Calculated properties

Task: estimate the r2SCAN+rVV10 result for NaO6SbTe (P321, no. 150).
Answer: mean atomic volume 12.0 Å^3/atom

Task: estimate the r2SCAN meta-GGA result for Au3Ba4Sn20 (R3m, no. 160).
Answer: mean atomic volume 32.2 Å^3/atom

Task: estimate the r2SCAN+U result for Cu3GeNa6O12Ti2 (P-1, no. 2).
Answer: mean atomic volume 10.5 Å^3/atom

Experimentally, Sc2(SeO3)3 (P63/m) has a volume of 15.68 Å³/atom (diffraction).
Q: What does r2SCAN meta-GGA give for scandium selenite (Sc2(SeO3)3) (P63/m, no. 176)?
A: The mean atomic volume is 15.9 Å^3/atom.

Task: estimate the r2SCAN0 result for AsBa2O12Rb3W2 (P21/m, no. 11).
Answer: mean atomic volume 20.5 Å^3/atom

Task: estimate the r2SCAN meta-GGA result for Be7Pd4Si (P-3m1, no. 164).
Answer: mean atomic volume 10.4 Å^3/atom

Task: estimate the HSE06 hybrid DFT result for AlN4Sr2Ta (I-4, no. 82).
Answer: mean atomic volume 15.6 Å^3/atom

Task: estimate the r2SCAN+rVV10 result for InLiSb4 (F222, no. 22).
Answer: mean atomic volume 30.7 Å^3/atom

Q: What does r2SCAN meta-GGA give for Ga3La2Mg14 (R-3m, no. 166)?
A: The mean atomic volume is 22.7 Å^3/atom.

Q: What does r2SCAN+rVV10 give for Au2Sn2Si3P6 (I-42m)?
A: The mean atomic volume is 20.2 Å^3/atom.

Q: What does r2SCAN meta-GGA give for As2BeSi (Pmc21, no. 26)?
A: The mean atomic volume is 18.9 Å^3/atom.

Q: What does r2SCAN+rVV10 give for As2Ba4Pd (I-42d, no. 122)?
A: The mean atomic volume is 34.1 Å^3/atom.

Task: estimate the r2SCAN meta-GGA result for Au2InSb (P-6m2, no. 187).
Answer: mean atomic volume 22.9 Å^3/atom

Task: estimate the r2SCAN meta-GGA result for Al5Cu2Rh3 (R-3m, no. 166).
Answer: mean atomic volume 13.2 Å^3/atom

Q: What does r2SCAN meta-GGA give for MnNi2S3 (P63/mmc, no. 194)?
A: The mean atomic volume is 15.0 Å^3/atom.

Q: What does r2SCAN meta-GGA give for As2Ca3Li2Mg3NaSbTe3 (P31m, no. 157)?
A: The mean atomic volume is 26.4 Å^3/atom.